DFT results

HfZrMoS6 (P-31m) by rev-vdW-DF2 => volume 20.4 Å³ per atom
RhCoZrMg (P-42m, tetragonal) by r2SCAN => density of states within about 0.4 eV of the Fermi level 0.379 states/eV per atom, shear modulus (Hill average) 66.27 GPa, Young's modulus (Hill average) 172.7 GPa, elastic constant C11 219.6 GPa, elastic constant C12 133.0 GPa, elastic constant C13 92.63 GPa
Rb2AuCuSe2 (C2/m) by PET-OMAD-S+D3(BJ) (machine-learned potential) => lowest optical phonon at the zone centre (negative if imaginary) 24.72 cm⁻¹
C2H10N2O5 (P2_12_12, orthorhombic), +2.4% biaxial strain in the (100) plane by SevenNet-0+D3(BJ) (machine-learned potential) => volume 8.3 Å³ per atom [expt.: unstrained C2H10N2O5 (P21212): volume = 8.27 Å³/atom (diffraction)]